First-principles data

Sn2Ge2S3Se4Te (space group P3m1), 4 + 4 superlattice by LDA (remark: doubtful: it includes the strain energy of another functional's geometry) → E_form -0.24 eV/atom
PdBrCl (space group R3m), (1+1) SL by LDA (remark: doubtful) → N(E) within ~0.4 eV of EF 1.288 states/eV per atom
GdC (space group Fm-3m) by PBEsol (remark: doubtful) → N(E) within ~0.4 eV of EF 1.045 states/eV per atom, spin polarization ratio near the Fermi energy -19.48 %
NbTaY2O8 (space group P2), (1+1) SL by PBEsol → electron effective mass m* 2.99 m0
hcp Pd (space group P63/mmc) by RPBE → atomic volume 15.8 Å³/atom [experiment: Pd (Fm-3m): volume = 14.75 Å³/atom (diffraction)]
SnZrSe2S2 (space group Cmmm), (3+3) SL by PET-OMat-S (machine-learned potential) → E_form -0.75 eV/atom
SnK2GeSb2 (space group P3m1), (2+2) SL by r2SCAN → K0 26 GPa
GaInYScN4 (space group R3m), (1+1) SL by AM05 → electron effective mass m* 0.34 m0